Simulation summary

[HSE06] sodium dysprosium oxide NaDyO2 (space group Fd-3m) (remark: 4f levels left out): calculated band gap = 5.68 eV
[HSE06] BeGeN2 (space group P2_1): calculated band gap = 5.04 eV [experiment: BeGeN2 (Pmc21): band gap 4.9 eV (powder, diffuse reflectance)]